DFT results

PBEsol run on VNbO4 (Cmmm), +1.2% isotropic strain within the (001) plane finished: volume = 11 Å³/atom
HSE06@PBE run on tetragonal SrMoO4, uniaxial strain ∥ [001]: +3% finished: calculated smallest direct gap = 5.549 eV
PBE+D3 run on beta-Si3N4, uniaxial strain ∥ [0001]: -1.5% finished: calculated smallest direct gap = 4.634 eV; vs experiment: unstrained Si3N4 (Fd-3m): band gap 5.05 eV
PBEsol run on GaTaO4 (I41/amd) finished: mean electron effective mass = 1.47 m_e
HSE06@PBE run on HfGeO4 (Cmmm), +1% biaxial strain in the (001) plane finished: calculated band gap = 3.5 eV
PBEsol run on ordered Sn0.5Si0.5O2 (I-4) finished: mean electron effective mass = 0.60 m_e
PBEsol run on ZrC (P63mc), -2% isotropic strain within the (0001) plane finished: hole mass (harmonic mean over directions) = 1.008 m_e, energy relative to the unstrained cell = 6.336 meV/atom, mean in-plane stress, positive in tension = -3.298 GPa
LDA run on Mo4SSeTe6, sheet finished: density of states within about 0.2 eV of the Fermi level = 0.336 states/eV per atom
Tersoff (force field) run on zinc-blende GaAs (F-43m), -2.4% isotropic strain within the (001) plane (remark: without LO-TO splitting) finished: highest zone-center phonon frequency = 367 cm-1; vs experiment: unstrained GaAs (F-43m): highest zone-centre phonon 269 cm⁻¹ (far-infrared ellipsometry)
r2SCAN run on WMoTiSi3 (Amm2) finished: volume = 14 Å³/atom
TPSS run on Sc4CN3 (Pm-3m) finished: volume = 12 Å³/atom
PBE run on Cu7Al2Ga2 (P-6m2), +3% uniaxial strain along [1-100], other dimensions held finished: density of states within about 0.4 eV of the Fermi level = 0.232 states/eV per atom, energy relative to the unstrained cell = 7.328 meV/atom, uniaxial stress, positive in tension = 5.444 GPa
LDA run on cubic HgTe (F-43m), uniaxial strain ∥ [110]: +0.8% finished: volume = 34 Å³/atom; vs experiment: unstrained HgTe (F-43m): volume 33.85 Å³/atom (diffraction)
PBE+U run on CsNa2Fe2F7 (I4/mmm) finished: net magnetic moment = 0.0 μB/atom
PBE+U run on Li6NiB4O10 (P-1) finished: largest spin moment on one atom = 1.800 μB
PBEsol run on ZnGeN2 (P3m1), +2.25% isotropic strain within the (0001) plane finished: volume = 12 Å³/atom; vs experiment: unstrained ZnGeN2 (Pna21): volume 11.40 Å³/atom (diffraction)